First-principles data

ZrFe₂Ge (Fm3̄m)
functional: r2SCAN+SOC
calculated E_g: 0.50 eV

CeRu₂BP (Cmcm)
functional: MACE-MPA-0 (machine-learned potential)
remark: without LO-TO splitting
highest Γ-point phonon frequency: 774 cm^-1

C₁₈H₈B₂N₄O₄ (P1̄), at 2 GPa
functional: CHGNet 0.3.0+D3(BJ) (machine-learned potential)
wavenumber of the lowest-lying optical phonon at the Brillouin zone centre (negative if imaginary): -41.10 cm^-1

FeB-type TiSi (Pnma), +2.4% shear strain between [001] and [100]
functional: PET-OMat-S (machine-learned potential)
energy relative to the unstrained structure: 2.675 meV per atom
stress in shear: 2.378 GPa

TaNi₆Cd (P4/mmm)
functional: BEEF-vdW
calculated E_g: 0.00 eV

Mn₃SnGe₂ (P6/mmm)
functional: PBEsol
volume: 15.4 Å³ per atom

FePd₇ (Fm3̄m), under biaxial strain of +1.5% in the (110) plane
functional: HSE06
total magnetic moment per atom: 0.74 μ_B/atom

Ba2Zn2PBiO (Cm)
functional: HSE06
ρ: 6.395 g/cc
⟨d_NN⟩: 2.443 Å
lattice parameter a: 12.51 Å
unit-cell parameter b: 4.231 Å
unit cell dimension c: 7.702 Å
angle β between the conventional lattice vectors a and c: 122.6 deg

CrZn₁₂ (Im3̄), in the CrAl₁₂ lattice
functional: HSE06
total magnetic moment per atom: 0.31 μ_B/atom

Sn₂H₂Cl₄ (P2₁/c)
functional: TASK
calculated min. direct gap: 4.313 eV

HoFe3B2 (P6/mmm)
functional: PBEsol+DMFT
long-time d-shell moment in the paramagnet (maximum over sites): 0.645 μB
maximum short-time (τ = 0) d-shell moment: 1.816 μB
ratio of the quasiparticle effective mass to the band mass: 1.840

CoPtNi₆Si₈ (Pm), under biaxial strain of -3% in the (001) plane
functional: GFN1-xTB (tight binding)
remark: doubtful: it relaxed to a cell whose proportions differ from the given one's by over 8%
volume: 13.6 Å³ per atom

La₂Ni₃MnPb₄ (P4̄m2)
functional: PBEsol
remark: not the ground state
formation enthalpy: -0.19 eV atom⁻¹

GdAgO₂ (R3̄m)
functional: PBEsol
Voigt–Reuss–Hill shear modulus: 27.09 GPa
Young's modulus E in the Hill approximation: 75.28 GPa
elastic tensor component C11: 167.0 GPa
elastic tensor component C12: 64.47 GPa
elastic tensor component C13: 83.20 GPa
elastic tensor component C33: 248.2 GPa

Hg₅Se₄Te (P3m1), uniaxially strained by -1% along [0001]
functional: PBEsol
calculated E_g: 0.00 eV

Ga₃BPAs₂Sb (P1)
functional: PBEsol
volume: 20.6 Å³ per atom

potassium peroxide (Cmce), uniaxially strained by +0.75% along [100]
functional: r²SCAN
conduction-band effective mass: 1.01 m0

Au2In (Pnma)
functional: PBEsol
formation enthalpy: -0.17 eV atom⁻¹

Pt2Al3 (P63/mmc), at 3 GPa
functional: r2SCAN-L
volume: 16.7 Å³ per atom

K₄Na₂SbBi (P6̄m2)
functional: PBEsol
elastic tensor component C33: 27.28 GPa
elastic tensor component C44: 7.77 GPa
Poisson's ratio (Hill): 0.231
aggregate compressional wave velocity V_P: 3.059 km s⁻¹
transverse sound velocity v_t of the polycrystalline aggregate: 1.810 km s⁻¹
Θ_D (elastic): 178.3 K

Y₃Sc₃AsTe₅ (Cm)
functional: LDA
electronic density of states near the Fermi level (within about 0.4 eV): 0.542 states/eV per atom

SrPd2In (Pmma)
functional: TASK
electronic density of states near the Fermi level (within about 0.2 eV): 0.342 states/eV per atom

NbCo₃Ge₂ (P6₃/mmc)
functional: MACE-MPA-0 (machine-learned potential)
wavenumber of the lowest-lying optical phonon at the Brillouin zone centre (negative if imaginary): 73.16 cm^-1

Sn₃Ge₇ (I4̄m2)
functional: PET-OMat-S (machine-learned potential)
remark: without LO-TO splitting
highest Γ-point phonon frequency: 257 cm^-1

rock-salt zinc polonide
functional: PET-MAD-S 1.6 (machine-learned potential)
remark: without LO-TO splitting
highest Γ-point phonon frequency: 60 cm^-1

γ′-Ni3Al (Pm-3m)
functional: LDA
electronic density of states near the Fermi level (within about 0.2 eV): 1.082 states/eV per atom
⟨v_F⟩: 2.154 10⁵ m/s
spin polarization around the Fermi energy: -19.39 %
maximum site-projected spin moment: 0.170 μB
experiment: ordered moment 0.075 μB (cubic Cu3Au type (L1_2), for Ni, magnetisation)

In₂Ga₃As₂Bi₃ (Imm2)
functional: SOGGA
electronic density of states near the Fermi level (within about 0.2 eV): 0.114 states/eV per atom

V₂MoO₈ (Cmm2), uniaxially strained by +0.75% along [100]
functional: PBEsol
conduction-band effective mass: 0.89 m0

GaAl₆P₄As₃ (R3m)
functional: r²SCAN
volume: 21.4 Å³ per atom

Hf₃Ta₄TiSi₄ (Amm2), +2% equibiaxial strain in (001), other strain components zero
functional: HSE06
electronic density of states near the Fermi level (within about 0.4 eV): 0.425 states/eV per atom
energy relative to the unstrained structure: 17.37 meV per atom
mean in-plane stress (negative in compression): 7.974 GPa

NiNb2Se6 (C2/m)
functional: LDA
electronic density of states near the Fermi level (within about 0.2 eV): 0.260 states/eV per atom

As2STe2 (P2/m)
functional: r2SCAN+D3(BJ)
mean distance d_avg of the 6 nearest atoms from the As site: 2.812 Å